Simulation summary

SrPdAl (P-62m)
functional: r2SCAN
remark: without LO-TO splitting
highest-frequency Γ mode without LO–TO splitting: 293 1/cm

Mg2Zn3S2O3 (P1)
functional: HSE06
cell volume per atom: 14.9 Å3/atom

CuInTe2 (Pmn2_1)
functional: PET-MAD-S 1.6 (machine-learned potential)
Voigt–Reuss–Hill shear modulus: 16.96 GPa
aggregate Young's modulus Y (VRH): 45.17 GPa
relative energy E_rel (reference: I-42d structure): 49.38 meV atom⁻¹
Poisson's ratio (Voigt–Reuss–Hill average): 0.332
longitudinal sound speed in the polycrystalline material: 3.372 km s⁻¹
transverse elastic wave velocity in the polycrystal: 1.691 km s⁻¹
observed: CuInTe2 (I-42d): longitudinal speed of sound = 3.516 km/s (polycrystal, 295 K, ultrasonic pulse-echo), transverse speed of sound = 1.853 km/s (polycrystal, 295 K, ultrasonic pulse-echo); CuInTe2 (chalcopyrite, I-42d): Young's modulus = 64 GPa (ultrasound); CuInTe2 (I-42d): Poisson's ratio = 0.313

Mn4GaAl3 (Pmmm), alternating spin-up and spin-down (010) planes
functional: r2SCAN
mass density: 5.418 g/cm³
mean nearest-neighbour distance: 2.701 Å

HfMn3Zn8 (P3m1)
functional: rev-vdW-DF2
total magnetic moment per atom: 0.73 Bohr magnetons per atom

CoAg2 (I4/mmm)
functional: PBEsol
electronic density of states near the Fermi level (within about 0.2 eV): 1.063 states/eV per atom
mean carrier speed at the Fermi energy: 2.928 10⁵ m/s
spin polarization near E_F: -74.61 %
maximum local spin moment: 1.742 Bohr magnetons

Pb2TiO4 (I4/mmm)
functional: MACE-MPA-0 (machine-learned potential)
ΔE_f: -2.05 eV/atom

InGa2BSb4 (R3m), pressure: 4 GPa
functional: HISS
cell volume per atom: 25.5 Å3/atom

Mg3CoO6 (R-3)
functional: PBEsol
remark: doubtful: the cells may be in different spin or electronic states, so their differences needn't come from the stated change
electronic density of states near the Fermi level (within about 0.4 eV): 0.606 states/eV per atom

NbCoNiCu (Pmmm)
functional: SevenNet-0 (machine-learned potential)
remark: doubtful: it relaxed to a cell whose proportions differ from the given one's by over 8%
cell volume per atom: 12.7 Å3/atom

Ti3Co2Ni (C2/c), -2.25% uniaxial strain along [001]
functional: PBEsol
electronic density of states near the Fermi level (within about 0.4 eV): 0.714 states/eV per atom
strain energy E_s: 4.662 meV atom⁻¹
uniaxial stress (+ tensile, − compressive): -4.826 GPa

NiAg8In5 (Amm2), biaxially strained by -0.5% in the (001) plane
functional: PET-OMAD-S (machine-learned potential)
cell volume per atom: 17.9 Å3/atom

CrZrN2 (C2/m), collinear up-up-down state
functional: r2SCAN
computed band gap E_g: 0.00 eV

CsRb2MnO4 (I-42m), pressure: 1.5 GPa
functional: PBEsol+SOC
maximum local spin moment: 1.568 Bohr magnetons
maximum on-site orbital magnetic moment (absolute value): 0.032 Bohr magnetons

BNH2 (P43212)
functional: rVV10
lowest zone-center optical phonon frequency (negative if imaginary): 48.05 1/cm

C7H4I2O (P2_1)
functional: HSE06+D3
mean first-shell distance at the I site: 2.080 Å

C2N2Se3 (Pnma), pressure: 2 GPa
functional: r2SCAN+D4
cell volume per atom: 19.0 Å3/atom
observed: C2N2Se3 (Pnma) at ambient pressure: volume = 21.99 Å³/atom (diffraction)

SrSnO3 (P63mc), at 15 GPa
functional: PBEsol
cell volume per atom: 13.1 Å3/atom
observed: SrSnO3 (Pnma) at ambient pressure: volume = 13.13 Å³/atom (diffraction)

Mg2BeZn2Te5 (I-4m2), -1.6% uniaxial strain along [110]
functional: r2SCAN
strain energy E_s: 0.889 meV atom⁻¹
uniaxial stress (+ tensile, − compressive): -0.589 GPa

PuAl2 (P6/mmm)
functional: PBEsol
remark: not the ground state
transverse elastic wave velocity in the polycrystal: 2.497 km s⁻¹
Debye temperature from elastic constants: 306.9 K

Ba4Pd (Pm-3m)
functional: r2SCAN
computed band gap E_g: 0.00 eV

Ag2CdSnSe4 (Fmm2)
functional: PBEsol
cell volume per atom: 27.2 Å3/atom

RuRh (Pmma)
functional: r2SCAN
cell volume per atom: 13.6 Å3/atom

Ba3SrNb2O9 (P-3m1)
functional: B3PW91
computed band gap E_g: 4.75 eV

Mg3Cd2ZnSe6 (P3m1)
functional: PBEsol
orientationally averaged effective hole mass (harmonic average): 0.373 m₀
Voigt–Reuss–Hill shear modulus: 15.90 GPa
aggregate Young's modulus Y (VRH): 43.22 GPa
single-crystal elastic constant C11: 72.87 GPa
single-crystal elastic constant C12: 42.52 GPa

Cr6FeCoB4 (Amm2), biaxially strained by -1.6% in the (001) plane
functional: r2SCAN
distance from B to its farthest first-shell neighbor: 2.195 Å
strain perpendicular to the (001) plane: 1.099 %

NbCr3C4 (Pm-3m)
functional: LDA
total magnetic moment per atom: 0.11 Bohr magnetons per atom

AgLi2PSe4 (I-42m)
functional: PET-MAD-S 1.6+D3(BJ) (machine-learned potential)
cell volume per atom: 22.5 Å3/atom

C18H16O4S2 (P2_1/c)
functional: optB86b-vdW
electron effective mass m*: 8.68 m₀

CaRh5 (P6/mmm)
functional: PBEsol+SOC
computed band gap E_g: 0.00 eV

Ti2MnRh2NiGa2 (P-4m2)
functional: PBEsol
single-crystal elastic constant C33: 278.4 GPa
single-crystal elastic constant C44: 111.8 GPa
Poisson's ratio (Voigt–Reuss–Hill average): 0.321
longitudinal sound speed in the polycrystalline material: 6.048 km s⁻¹
transverse elastic wave velocity in the polycrystal: 3.108 km s⁻¹
Debye temperature from elastic constants: 440.2 K

BaLi2O2 (I4_1/amd)
functional: LDA
orientationally averaged effective hole mass (harmonic average): 1.090 m₀